Calculated properties

Within r²SCAN, the (310) cubic Ta3Zn2N surface (space group P4132) is found to have a γ_surf of 2.70 J/m2.
LaAu3In4 (space group P4/mmm) was studied in GGA-PBEsol, where its elastic shear modulus equals 23 GPa and its Young's modulus E equals 64 GPa.
orthorhombic RaTeO4 (space group Pbcn) was studied in r²SCAN, where its mean atomic volume equals 18.1 Å³ per atom.
TaNbCo (space group Fmmm) was studied in GGA-PBEsol, where its formation energy per atom equals -0.23 eV atom⁻¹.
Within HSE06+D3, trigonal SnSeS (space group P3m1) is found to have a formation energy per atom of -0.47 eV atom⁻¹.
Within r²SCAN, orthorhombic Th5GeAs4 (space group Immm) is found to have a magnetization M of 0.00 μ_B/atom.
the (0001) hexagonal Sr3GaN3 surface (space group P63/m) was studied in r²SCAN, where its γ_surf equals 0.60 J/m2.
the (11-23) rhombohedral Ag3Zn2SbO6 surface (space group R-3c) was studied in r²SCAN (remark: may be polar), where its γ_surf equals 1.04 J/m2.
Within HSE, cubic GeTe (space group Fm-3m) is found to have a formation energy per atom of -0.03 eV atom⁻¹. Measurements on GeTe (R3m) find a formation enthalpy of -49.6 kJ/mol (at 298 K).
trigonal In2TiF6 (space group P-3m1) was studied in HSE06+D3, where its formation energy per atom equals -2.71 eV atom⁻¹.
cubic Fe3Ir (space group Fm-3m) was studied in r²SCAN, where its compression modulus equals 223 GPa.
Within DD-r2SCANH with spin-orbit coupling, alpha-CuVO3 is found to have a calculated bandgap of 1.02 eV.